| compound | symmetry | case | theory | remark | result | measured |
|---|---|---|---|---|---|---|
| MnFeCoNi | P3m1 | - | PET-OMat-S (machine-learned potential) | without LO-TO splitting | highest-frequency Γ mode without LO–TO splitting 311 cm⁻¹ | - |
| MnPt3O8 | - | Cr substituting for Pt in a sheet, 1 in 9 | PBEsol | - | ionization potential (IP) 6.98 eV | - |
| Zn$_{8}$Pd$_{4}$Y | C2/m | neutral Zn monovacancy (site 2 of 4), 26-atom supercell, elemental reference states | SG4 | doubtful: it includes the strain energy of another functional's geometry | defect formation enthalpy ΔH$_{f}$ 1.25 eV | - |
| Al$_{3}$Fe$_{4}$Ta | P4/mmm | - | PET-OMat-S (machine-learned potential) | - | modulus of rigidity (Hill average) 98.66 GPa; Hill Young's modulus E$_{H}$ 251.1 GPa; elastic constant C$_{11}$ 298.5 GPa; elastic constant C$_{12}$ 127.1 GPa; elastic constant C$_{13}$ 129.2 GPa; elastic constant C$_{33}$ 289.6 GPa | - |
| SnZn$_{8}$Mg$_{3}$ | P3m1 | neutral Sn-on-Mg antisite (next to 3 Mg, 1 Sn and 12 Zn), 36-atom supercell, elemental reference states | PET-MAD-S 1.6 (machine-learned potential) | - | defect formation enthalpy ΔH$_{f}$ 0.95 eV | - |
| (11$\bar{2}$0)-oriented Zn$_{3}$Mg$_{2}$S$_{4}$Te surface | R3m | thickness t = 7.9 Å | WC | - | electron affinity (EA) 3.35 eV | - |
| C40 TiSi2 | P6222 | (11-20) surface, 6.2 Å film | vdW-DF2 | - | calculated band gap 0.00 eV | bulk TiSi2 (ε): band gap 0 eV (metallic, no gap) |
| NiScC$_{2}$ | - | (100)-oriented film, with a thickness of about 8 Å | r2SCAN | - | DOS within ~0.2 eV of E$_{F}$ 0.451 states/eV per atom | - |
| Th$_{2}$N$_{2}$S | P$\bar{3}$m1 | - | HISS+SOC | - | calculated band gap 2.80 eV | - |
| V$_{2}$Hf$_{3}$S$_{10}$ | C2/m | - | rVV10 | - | net magnetization 0.13 μ_B/atom | - |
| In$_{4}$Ba$_{5}$S$_{7}$Te$_{4}$ | Imm2 | - | PBEsol | - | calculated largest spacing between adjacent energy levels near the Fermi level 1.225 eV; calculated energy separation between the highest filled and lowest empty states 1.225 eV | band gap 2.13 eV (optical absorption edge) |
| WZnF$_{6}$ | R$\bar{3}$ | Cr at the W position, sublattice concentration 1/4 | r2SCAN | - | DOS within ~0.4 eV of E$_{F}$ 0.228 states/eV per atom; spin polarization P close to the Fermi level 100 %; total spin magnetic moment of the cell 8 μ_B; maximum spin magnetic moment on a single atom 2.577 μ_B | - |
| In$_{2}$RhIr | Fm$\bar{3}$m | - | r2SCAN+SOC | - | DOS within ~0.2 eV of E$_{F}$ 0.541 states/eV per atom; mean magnitude of the group velocity on the Fermi surface 4.001 10⁵ m/s | - |
| (111)-oriented Ni$_{3}$Rh surface | Pm$\bar{3}$m | thickness t = 8.2 Å | PBEsol | - | spin polarization P close to the Fermi level -50.52 %; maximum spin magnetic moment on a single atom 0.725 μ_B; E$_{MCA}$ (positive: easy axis, negative: easy plane) -0.048 meV per atom; MCA energy per film area (positive: easy axis, negative: easy plane) -0.560 mJ/m²; local orbital moment on the most magnetic species 0.052 μ_B | - |
| Al$_{2}$GaIn$_{4}$N$_{7}$ | Cm | Hg at the In position (site 1 of 4), sublattice concentration 1/8 | r2SCAN+rVV10 | doubtful | total spin magnetic moment of the cell 0.333 μ_B; maximum spin magnetic moment on a single atom 0.103 μ_B | - |
| In$_{2}$Ag$_{2}$Au$_{7}$ | C2/m | - | HISS | - | calculated band gap 0.00 eV | - |
| GaAlInAs$_{2}$Sb | P1 | - | r2SCAN | - | average bond length from Ga to its 4 closest atoms 2.539 Å | - |
| MgSc2Au4In | - | (11-20) film, about 12 Å thick ({110} on the underlying cubic axes) | r2SCAN | - | work function 4.02 eV | - |
| Zn$_{2}$CdSSe$_{2}$ | Cm | - | HSE06 | - | calculated band gap 2.07 eV | - |
| ZnY$_{6}$Se$_{5}$ | C2/m | neutral native Zn interstitial, 36-atom supercell, elemental reference states | r2SCAN+SOC | doubtful: it includes the strain energy of another functional's geometry | defect formation enthalpy ΔH$_{f}$ 3.00 eV | - |
| GeSe | Cm | neutral Ge vacancy (3-fold site), 30-atom cell, Ge-rich | WC | doubtful: it includes the strain energy of another functional's geometry | defect formation enthalpy ΔH$_{f}$ 0.96 eV | - |
| MnCs$_{2}$I$_{6}$ | Fm$\bar{3}$m | - | PET-OMat-S (machine-learned potential) | - | longitudinal wave speed c$_{L}$ in a polycrystal 1.492 km s⁻¹; transverse acoustic velocity v$_{T}$ in polycrystalline form 0.810 km s⁻¹; θ$_{D}$ from elastic constants 75.80 K | - |
| Co$_{3}$V | Pm$\bar{3}$m | Ru at the vanadium position, sublattice concentration 1/8 | HSE06 | - | DOS within ~0.4 eV of E$_{F}$ 0.558 states/eV per atom | - |
| SrNiF4 | - | (010) film, about 7 Å thick (on the ordered crystal's own axes) | vdW-DF-cx | not the ground state | ionization potential (IP) 5.62 eV | - |